formula; space group; method; volume [Å³ per atom]; measured
K2NaInAs2; #72; DFT (PBE); 30.3; volume 29.26 Å³/atom (diffraction)